Calculated properties

With r2SCAN, we obtain for AgCuInGaTe4 (No. 82) a lattice thermal conductivity along a at 300 K by the Boltzmann equation in r2SCAN of 3.73 W/(m K), a lattice thermal conductivity along b at 300 K by the Boltzmann equation in r2SCAN of 3.73 W/(m K), a lattice thermal conductivity along c at 300 K by the Boltzmann equation in r2SCAN of 3.47 W/(m K), a free path beyond which half of the heat is carried at 300 K by the Boltzmann equation in r2SCAN of 128.7 nm, a mean lattice thermal conductivity with one isotope of each element at 300 K by the Boltzmann equation in r2SCAN of 3.66 W/(m K) and a share of the heat-carrying phonons' scattering that is by four-phonon collisions at 300 K by the Boltzmann equation in r2SCAN of 18.3 %.
Calculations on gadolinium nickel telluride (Gd6NiTe2) (No. 189) with r2SCAN (remark: without scattering by electrons or spins; metallic, and in good metals electrons carry most of the heat; the lattice part leaves out scattering by electrons, so may be too high) yield a lattice thermal conductivity along a at 300 K by the Boltzmann equation in r2SCAN of 2.03 W/(m K), a lattice thermal conductivity along b at 300 K by the Boltzmann equation in r2SCAN of 2.03 W/(m K), a lattice thermal conductivity along c at 300 K by the Boltzmann equation in r2SCAN of 2.89 W/(m K), a mean lattice thermal conductivity with one isotope of each element at 300 K by the Boltzmann equation in r2SCAN of 2.35 W/(m K) and a lattice thermal conductivity in its best direction at 300 K by the Boltzmann equation in r2SCAN of 2.89 W/(m K).
Calculations on copper aluminum telluride (No. 122) with r²SCAN+rVV10 yield a lattice thermal conductivity along a at 300 K by the Boltzmann equation in r2SCAN of 11.14 W/(m K), a lattice thermal conductivity along b at 300 K by the Boltzmann equation in r2SCAN of 11.14 W/(m K), a lattice thermal conductivity along c at 300 K by the Boltzmann equation in r2SCAN of 10.71 W/(m K), a free path beyond which half of the heat is carried at 300 K by the Boltzmann equation in r2SCAN of 198.8 nm, a mean lattice thermal conductivity with one isotope of each element at 300 K by the Boltzmann equation in r2SCAN of 11.26 W/(m K) and a share of the heat-carrying phonons' scattering that is by four-phonon collisions at 300 K by the Boltzmann equation in r2SCAN of 16.7 %. Measurements on it find a thermal conductivity of 0.0325 W/(cm K) (chalcopyrite) and a thermal conductivity of 5.6 W/(m K) (300 K, less the electrons' part).
With r²SCAN+rVV10, we obtain for barium silver tin sulfide (BaAg2SnS4) (No. 23) a lattice thermal conductivity along a at 300 K by the Boltzmann equation in r2SCAN of 0.98 W/(m K), a lattice thermal conductivity along b at 300 K by the Boltzmann equation in r2SCAN of 0.64 W/(m K), a lattice thermal conductivity along c at 300 K by the Boltzmann equation in r2SCAN of 0.77 W/(m K), a free path beyond which half of the heat is carried at 300 K by the Boltzmann equation in r2SCAN of 21.9 nm, a mean lattice thermal conductivity with one isotope of each element at 300 K by the Boltzmann equation in r2SCAN of 0.80 W/(m K) and a share of the heat-carrying phonons' scattering that is by four-phonon collisions at 300 K by the Boltzmann equation in r2SCAN of 20.2 %.
With r2SCAN, we obtain for Cd5OSe4 (No. 119) a lattice thermal conductivity along a at 300 K by the Boltzmann equation in r2SCAN of 3.12 W/(m K), a lattice thermal conductivity along b at 300 K by the Boltzmann equation in r2SCAN of 3.12 W/(m K), a lattice thermal conductivity along c at 300 K by the Boltzmann equation in r2SCAN of 1.93 W/(m K), a free path beyond which half of the heat is carried at 300 K by the Boltzmann equation in r2SCAN of 48.8 nm, a mean lattice thermal conductivity with one isotope of each element at 300 K by the Boltzmann equation in r2SCAN of 2.75 W/(m K) and a share of the heat-carrying phonons' scattering that is by four-phonon collisions at 300 K by the Boltzmann equation in r2SCAN of 27.9 %.
With r2SCAN, we obtain for BaMg2S3 (Immm) a lattice thermal conductivity along a at 300 K by the Boltzmann equation in r2SCAN of 3.17 W/(m K), a lattice thermal conductivity along b at 300 K by the Boltzmann equation in r2SCAN of 4.21 W/(m K), a lattice thermal conductivity along c at 300 K by the Boltzmann equation in r2SCAN of 2.70 W/(m K), a free path beyond which half of the heat is carried at 300 K by the Boltzmann equation in r2SCAN of 7.5 nm, a mean lattice thermal conductivity with one isotope of each element at 300 K by the Boltzmann equation in r2SCAN of 3.41 W/(m K) and a share of the heat-carrying phonons' scattering that is by four-phonon collisions at 300 K by the Boltzmann equation in r2SCAN of 10.4 %.
Calculations on indium niobate (No. 13) with r²SCAN+rVV10 yield a lattice thermal conductivity along a at 300 K by the Boltzmann equation in r2SCAN of 10.89 W/(m K), a lattice thermal conductivity along b at 300 K by the Boltzmann equation in r2SCAN of 7.33 W/(m K), a lattice thermal conductivity along c at 300 K by the Boltzmann equation in r2SCAN of 12.94 W/(m K), a free path beyond which half of the heat is carried at 300 K by the Boltzmann equation in r2SCAN of 41.3 nm, a mean lattice thermal conductivity with one isotope of each element at 300 K by the Boltzmann equation in r2SCAN of 10.40 W/(m K) and a share of the heat-carrying phonons' scattering that is by four-phonon collisions at 300 K by the Boltzmann equation in r2SCAN of 4.1 %.
Calculations on ordered InSb0.75P0.25 (No. 215) with r²SCAN+rVV10 yield a lattice thermal conductivity along a at 300 K by the Boltzmann equation in r2SCAN of 10.31 W/(m K), a lattice thermal conductivity along b at 300 K by the Boltzmann equation in r2SCAN of 10.31 W/(m K), a lattice thermal conductivity along c at 300 K by the Boltzmann equation in r2SCAN of 10.31 W/(m K), a free path beyond which half of the heat is carried at 300 K by the Boltzmann equation in r2SCAN of 241.8 nm, a mean lattice thermal conductivity with one isotope of each element at 300 K by the Boltzmann equation in r2SCAN of 10.34 W/(m K) and a share of the heat-carrying phonons' scattering that is by four-phonon collisions at 300 K by the Boltzmann equation in r2SCAN of 20.2 %.
Calculations on magnesium mercury selenide (Mg2HgSe3) (No. 9) with r²SCAN+rVV10 yield a lattice thermal conductivity along a at 300 K by the Boltzmann equation in r2SCAN of 1.13 W/(m K), a lattice thermal conductivity along b at 300 K by the Boltzmann equation in r2SCAN of 0.99 W/(m K), a lattice thermal conductivity along c at 300 K by the Boltzmann equation in r2SCAN of 1.30 W/(m K), a free path beyond which half of the heat is carried at 300 K by the Boltzmann equation in r2SCAN of 20.4 nm, a mean lattice thermal conductivity with one isotope of each element at 300 K by the Boltzmann equation in r2SCAN of 1.15 W/(m K) and a share of the heat-carrying phonons' scattering that is by four-phonon collisions at 300 K by the Boltzmann equation in r2SCAN of 26.3 %.
With r2SCAN, we obtain for Ba2TiO4 (P21/c) a lattice thermal conductivity along a at 300 K by the Boltzmann equation in r2SCAN of 1.12 W/(m K), a lattice thermal conductivity along b at 300 K by the Boltzmann equation in r2SCAN of 1.54 W/(m K), a lattice thermal conductivity along c at 300 K by the Boltzmann equation in r2SCAN of 1.11 W/(m K), a free path beyond which half of the heat is carried at 300 K by the Boltzmann equation in r2SCAN of 13.1 nm, a mean lattice thermal conductivity with one isotope of each element at 300 K by the Boltzmann equation in r2SCAN of 1.24 W/(m K) and a share of the heat-carrying phonons' scattering that is by four-phonon collisions at 300 K by the Boltzmann equation in r2SCAN of 13.9 %.
With r²SCAN+rVV10, we obtain for magnesium beryllium telluride (MgBe2Te3) (No. 9) a lattice thermal conductivity along a at 300 K by the Boltzmann equation in r2SCAN of 15.98 W/(m K), a lattice thermal conductivity along b at 300 K by the Boltzmann equation in r2SCAN of 14.66 W/(m K), a lattice thermal conductivity along c at 300 K by the Boltzmann equation in r2SCAN of 15.72 W/(m K), a free path beyond which half of the heat is carried at 300 K by the Boltzmann equation in r2SCAN of 126.9 nm, a mean lattice thermal conductivity with one isotope of each element at 300 K by the Boltzmann equation in r2SCAN of 17.52 W/(m K) and a share of the heat-carrying phonons' scattering that is by four-phonon collisions at 300 K by the Boltzmann equation in r2SCAN of 10.1 %.
Calculations on ordered Sr0.75Ca0.25HfO3 (No. 6) with r2SCAN yield a lattice thermal conductivity along a at 300 K by the Boltzmann equation in r2SCAN of 4.01 W/(m K), a lattice thermal conductivity along b at 300 K by the Boltzmann equation in r2SCAN of 3.83 W/(m K), a lattice thermal conductivity along c at 300 K by the Boltzmann equation in r2SCAN of 3.81 W/(m K), a free path beyond which half of the heat is carried at 300 K by the Boltzmann equation in r2SCAN of 28.1 nm, a mean lattice thermal conductivity with one isotope of each element at 300 K by the Boltzmann equation in r2SCAN of 3.89 W/(m K) and a share of the heat-carrying phonons' scattering that is by four-phonon collisions at 300 K by the Boltzmann equation in r2SCAN of 9.6 %.
With r²SCAN+rVV10, we obtain for barium cerium telluride (Ba3CeTe7) (No. 44) a lattice thermal conductivity along a at 300 K by the Boltzmann equation in r2SCAN of 0.74 W/(m K), a lattice thermal conductivity along b at 300 K by the Boltzmann equation in r2SCAN of 0.51 W/(m K), a lattice thermal conductivity along c at 300 K by the Boltzmann equation in r2SCAN of 0.55 W/(m K), a free path beyond which half of the heat is carried at 300 K by the Boltzmann equation in r2SCAN of 9.4 nm, a mean lattice thermal conductivity with one isotope of each element at 300 K by the Boltzmann equation in r2SCAN of 0.60 W/(m K) and a share of the heat-carrying phonons' scattering that is by four-phonon collisions at 300 K by the Boltzmann equation in r2SCAN of 17.6 %.
Calculations on calcium tin nitride (Ca3SnN3) (No. 148) with r2SCAN yield a lattice thermal conductivity along a at 300 K by the Boltzmann equation in r2SCAN of 4.69 W/(m K), a lattice thermal conductivity along b at 300 K by the Boltzmann equation in r2SCAN of 4.69 W/(m K), a lattice thermal conductivity along c at 300 K by the Boltzmann equation in r2SCAN of 3.57 W/(m K), a free path beyond which half of the heat is carried at 300 K by the Boltzmann equation in r2SCAN of 61.1 nm, a mean lattice thermal conductivity with one isotope of each element at 300 K by the Boltzmann equation in r2SCAN of 4.34 W/(m K) and a share of the heat-carrying phonons' scattering that is by four-phonon collisions at 300 K by the Boltzmann equation in r2SCAN of 6.8 %.
Calculations on barium rhodium silicide (BaRh2Si9) (No. 15) with r2SCAN yield a lattice thermal conductivity along a at 300 K by the Boltzmann equation in r2SCAN of 6.33 W/(m K), a lattice thermal conductivity along b at 300 K by the Boltzmann equation in r2SCAN of 3.78 W/(m K), a lattice thermal conductivity along c at 300 K by the Boltzmann equation in r2SCAN of 7.18 W/(m K), a free path beyond which half of the heat is carried at 300 K by the Boltzmann equation in r2SCAN of 90.6 nm, a mean lattice thermal conductivity with one isotope of each element at 300 K by the Boltzmann equation in r2SCAN of 5.81 W/(m K) and a share of the heat-carrying phonons' scattering that is by four-phonon collisions at 300 K by the Boltzmann equation in r2SCAN of 4.2 %.
With r²SCAN+rVV10, we obtain for Cu2AlBS4 (No. 82) a lattice thermal conductivity along a at 300 K by the Boltzmann equation in r2SCAN of 7.35 W/(m K), a lattice thermal conductivity along b at 300 K by the Boltzmann equation in r2SCAN of 7.35 W/(m K), a lattice thermal conductivity along c at 300 K by the Boltzmann equation in r2SCAN of 8.37 W/(m K), a free path beyond which half of the heat is carried at 300 K by the Boltzmann equation in r2SCAN of 184.2 nm, a mean lattice thermal conductivity with one isotope of each element at 300 K by the Boltzmann equation in r2SCAN of 7.75 W/(m K) and a share of the heat-carrying phonons' scattering that is by four-phonon collisions at 300 K by the Boltzmann equation in r2SCAN of 9.0 %.
With r²SCAN+rVV10, we obtain for TlBS2 (No. 166) a lattice thermal conductivity along a at 300 K by the Boltzmann equation in r2SCAN of 1.36 W/(m K), a lattice thermal conductivity along b at 300 K by the Boltzmann equation in r2SCAN of 1.36 W/(m K), a lattice thermal conductivity along c at 300 K by the Boltzmann equation in r2SCAN of 0.46 W/(m K), a free path beyond which half of the heat is carried at 300 K by the Boltzmann equation in r2SCAN of 5.8 nm, a mean lattice thermal conductivity with one isotope of each element at 300 K by the Boltzmann equation in r2SCAN of 1.08 W/(m K) and a share of the heat-carrying phonons' scattering that is by four-phonon collisions at 300 K by the Boltzmann equation in r2SCAN of 17.0 %.
With r2SCAN, we obtain for delafossite AgAlO2 (R-3m) a lattice thermal conductivity along a at 300 K by the Boltzmann equation in r2SCAN of 45.93 W/(m K), a lattice thermal conductivity along b at 300 K by the Boltzmann equation in r2SCAN of 45.93 W/(m K), a lattice thermal conductivity along c at 300 K by the Boltzmann equation in r2SCAN of 37.38 W/(m K), a free path beyond which half of the heat is carried at 300 K by the Boltzmann equation in r2SCAN of 47.7 nm, a mean lattice thermal conductivity with one isotope of each element at 300 K by the Boltzmann equation in r2SCAN of 43.55 W/(m K) and a share of the heat-carrying phonons' scattering that is by four-phonon collisions at 300 K by the Boltzmann equation in r2SCAN of 12.7 %.
Calculations on magnesium manganese telluride (MgMnTe2) (No. 115) with r2SCAN (remark: without scattering by spins) yield a lattice thermal conductivity along a at 300 K by the Boltzmann equation in r2SCAN of 12.20 W/(m K), a lattice thermal conductivity along b at 300 K by the Boltzmann equation in r2SCAN of 12.20 W/(m K), a lattice thermal conductivity along c at 300 K by the Boltzmann equation in r2SCAN of 13.13 W/(m K), a mean lattice thermal conductivity with one isotope of each element at 300 K by the Boltzmann equation in r2SCAN of 12.91 W/(m K) and a lattice thermal conductivity in its best direction at 300 K by the Boltzmann equation in r2SCAN of 13.13 W/(m K).
Calculations on chalcopyrite MgSiAs2 (I-42d) with r²SCAN+rVV10 yield a lattice thermal conductivity along a at 300 K by the Boltzmann equation in r2SCAN of 19.71 W/(m K), a lattice thermal conductivity along b at 300 K by the Boltzmann equation in r2SCAN of 19.71 W/(m K), a lattice thermal conductivity along c at 300 K by the Boltzmann equation in r2SCAN of 19.88 W/(m K), a free path beyond which half of the heat is carried at 300 K by the Boltzmann equation in r2SCAN of 217.4 nm, a mean lattice thermal conductivity with one isotope of each element at 300 K by the Boltzmann equation in r2SCAN of 19.99 W/(m K) and a share of the heat-carrying phonons' scattering that is by four-phonon collisions at 300 K by the Boltzmann equation in r2SCAN of 11.0 %.
With r2SCAN, we obtain for double perovskite Sr2NdBiO6 a lattice thermal conductivity along a at 300 K by the Boltzmann equation in r2SCAN of 2.43 W/(m K), a lattice thermal conductivity along b at 300 K by the Boltzmann equation in r2SCAN of 2.38 W/(m K), a lattice thermal conductivity along c at 300 K by the Boltzmann equation in r2SCAN of 2.36 W/(m K), a free path beyond which half of the heat is carried at 300 K by the Boltzmann equation in r2SCAN of 28.5 nm, a mean lattice thermal conductivity with one isotope of each element at 300 K by the Boltzmann equation in r2SCAN of 2.46 W/(m K) and a share of the heat-carrying phonons' scattering that is by four-phonon collisions at 300 K by the Boltzmann equation in r2SCAN of 14.0 %.
With r2SCAN, we obtain for Na2CdTeS (No. 156) a lattice thermal conductivity along a at 300 K by the Boltzmann equation in r2SCAN of 1.17 W/(m K), a lattice thermal conductivity along b at 300 K by the Boltzmann equation in r2SCAN of 1.17 W/(m K), a lattice thermal conductivity along c at 300 K by the Boltzmann equation in r2SCAN of 0.63 W/(m K), a free path beyond which half of the heat is carried at 300 K by the Boltzmann equation in r2SCAN of 10.2 nm, a mean lattice thermal conductivity with one isotope of each element at 300 K by the Boltzmann equation in r2SCAN of 0.99 W/(m K) and a share of the heat-carrying phonons' scattering that is by four-phonon collisions at 300 K by the Boltzmann equation in r2SCAN of 14.1 %.
Calculations on Cd3TeO6 (R-3) with r2SCAN yield a lattice thermal conductivity along a at 300 K by the Boltzmann equation in r2SCAN of 4.72 W/(m K), a lattice thermal conductivity along b at 300 K by the Boltzmann equation in r2SCAN of 4.72 W/(m K), a lattice thermal conductivity along c at 300 K by the Boltzmann equation in r2SCAN of 4.15 W/(m K), a free path beyond which half of the heat is carried at 300 K by the Boltzmann equation in r2SCAN of 54.1 nm, a mean lattice thermal conductivity with one isotope of each element at 300 K by the Boltzmann equation in r2SCAN of 4.56 W/(m K) and a share of the heat-carrying phonons' scattering that is by four-phonon collisions at 300 K by the Boltzmann equation in r2SCAN of 9.1 %.
With r2SCAN, we obtain for Sr4TiN4 (P-1) a lattice thermal conductivity along a at 300 K by the Boltzmann equation in r2SCAN of 2.81 W/(m K), a lattice thermal conductivity along b at 300 K by the Boltzmann equation in r2SCAN of 2.57 W/(m K), a lattice thermal conductivity along c at 300 K by the Boltzmann equation in r2SCAN of 2.56 W/(m K), a free path beyond which half of the heat is carried at 300 K by the Boltzmann equation in r2SCAN of 35.2 nm, a mean lattice thermal conductivity with one isotope of each element at 300 K by the Boltzmann equation in r2SCAN of 2.72 W/(m K) and a share of the heat-carrying phonons' scattering that is by four-phonon collisions at 300 K by the Boltzmann equation in r2SCAN of 7.5 %.